Simulation summary

K2BiNbO6 (P4/mmm) was studied in DFT-LDA, where its calculated band gap equals 0.00 eV.

Al2PAs (P-4m2, no. 115) was studied in GFN1-xTB (tight binding), where its volume equals 21.4 Å³ per atom.

Within DFT (PBE), MnRuGa3 (P-4c2) is found to have a largest spin moment on one atom of 3.210 μB.

KNaFeF5 (C2/m, no. 12) was studied in PBE+U, where its largest spin moment on one atom equals 4.410 μB.

Within r2SCAN+rVV10, SnCdO2 (P4mm) is found to have a calculated smallest direct gap of 1.397 eV.

Ru2MnO6 (R-3m, no. 166) was studied in r2SCAN meta-GGA, where its net magnetic moment equals 0.18 μB per atom.

TiTa2NbCo8 (R3m, no. 160) (-1.6% [0001] uniaxial strain) was studied in DFT (PBEsol), where its calculated band gap equals 0.00 eV.

PbGe3 (P-4m2, no. 115) (using the SnGe3 cell parameters) was studied in DFT (PBEsol), where its bulk modulus equals 65 GPa.

Within PET-OMat-S (machine-learned potential), FePd3 (Pmmm, no. 47) is found to have a volume of 14.7 Å³ per atom.

Experimentally, WO3 (P21/c) has a density of 7.16 g/cm³. WO3 (Pbcm) was studied in DFT (PBEsol), where its lattice constant a equals 3.891 Å, its lattice constant b equals 7.664 Å, its lattice constant c equals 7.468 Å and its density equals 6.915 g/cm³.

Li2PTaO6 (R3, no. 146) was studied in DFT (PBE) (remark: doubtful), where its hole mass (harmonic mean over directions) equals 3.193 m_e.

As measured, unstrained TiO2 (anatase, I41/amd) has an electron mass of 1 m_e (approximate). rutile TiO2 (P4_2/mnm, no. 136) (-1.5% (001) biaxial strain) was studied in GFN1-xTB (tight binding), where its mean electron effective mass equals 1.10 electron masses.

Measurements on MoN (P63mc) find a band gap of 0 eV (a metal, no gap). δ-MoN (P6_3mc, no. 186) was studied in r2SCAN+D3(BJ), where its calculated band gap equals 0.00 eV.

A sheet of Sn2SSe was studied in DFT (PBEsol) (remark: doubtful: the k-points may have missed a band edge, or a crossing of bands), where its ionization potential equals 4.35 eV.

Within DFT (PBEsol), PdNi3GeSi3 (Pm, no. 6) (ε_biax = +2% in the (100) plane, all other strains zero) is found to have a density of states within about 0.2 eV of the Fermi level of 0.294 states/eV per atom, an energy relative to the unstrained cell of 11.46 meV/atom and a mean in-plane stress, positive in tension of 6.774 GPa.

Cs6MnFeO5 (Cm) was studied in PBE+U, where its largest spin moment on one atom equals 4.430 μB.

Within DFT-LDA, Mn6IrNiN2 (P4/mmm) is found to have a density of states within about 0.2 eV of the Fermi level of 1.153 states/eV per atom.

WMoSTe3 (Pmc2_1, no. 26) (+1% (001) biaxial strain) was studied in rev-vdW-DF2, where its hole mass (harmonic mean over directions) equals 1.789 m_e, its energy relative to the unstrained cell equals 2.361 meV/atom and its mean in-plane stress, positive in tension equals 1.642 GPa.

Within r2SCAN meta-GGA, Mo3Ni (Pm-3m) is found to have a formation energy of 0.15 eV per atom.

Within DFT (PBE), Sr2MnFeO6 (P4/mmm, no. 123) is found to have a net magnetic moment of 0.66 μB per atom.

Al3As2Sb (P3m1, no. 156) (shear strain of +1.5% between the [11-20] and [1-100] directions) was studied in DFT (PBEsol) (remark: doubtful), where its mean electron effective mass equals 0.33 electron masses.

TiSi5C5Sn (P3m1) was studied in PET-OMat-S (machine-learned potential) (remark: doubtful: it includes the strain energy of another functional's geometry), where its formation energy equals -0.08 eV per atom.

Al3PAs2 (Imm2, no. 44) (+1% [100] uniaxial strain) was studied in DFT (PBE), where its calculated band gap equals 1.47 eV.

Measurements on WSSe (alloy, P63/mmc) find an optical gap of 1.77 eV (1 layer, micro-photoluminescence peak). Within DFT-LDA, 2H-WSSe (shear strain of +3% between the [1-100] and [11-20] directions) is found to have a calculated smallest direct gap of 1.715 eV.

PtNiGeSi (P2_1, no. 4) (+1% (100) biaxial strain) was studied in DFT (PBE), where its density of states at the Fermi level equals 0.419 states/eV per atom.

Experimentally, SnO2 (rutile, P42/mnm) has a band gap of 3.7 eV (0 K). Within DFT-LDA, SnO2 (Fd-3m, no. 227) is found to have a calculated band gap of 1.04 eV.

Within PET-OMAD-S (machine-learned potential), WMoSe6 (P4/mmm) (remark: without LO-TO splitting) is found to have a highest zone-center phonon frequency of 294 cm⁻¹.

TaVO5 (Pm, no. 6) (under 1.5 GPa pressure) was studied in HSE06 hybrid DFT, where its calculated smallest direct gap equals 2.748 eV.

In the lab, AuIn (phase not stated) shows a formation enthalpy of -10.8 kcal/mol (298.15 K). AuIn (Pm-3m, no. 221) was studied in SCAN, where its formation energy equals -0.14 eV per atom.

Within r2SCAN meta-GGA, SnGeSi2O8 (P2/m, no. 10) (remark: doubtful: it includes the strain energy of another functional's geometry) is found to have a formation energy of -2.30 eV per atom.

MoGeSi (Cm, no. 8) was studied in DFT-LDA, where its formation energy equals -0.39 eV per atom.

Sr3CaPtO6 (R-3c, no. 167) was studied in MACE-MPA-0 (machine-learned potential), where its elastic constant C44 equals 51.69 GPa, its Poisson's ratio (Hill average) equals 0.280, its longitudinal speed of sound in a polycrystal equals 5.240 km/s, its transverse speed of sound in a polycrystal equals 2.896 km/s and its elastic Debye temperature equals 391.9 K.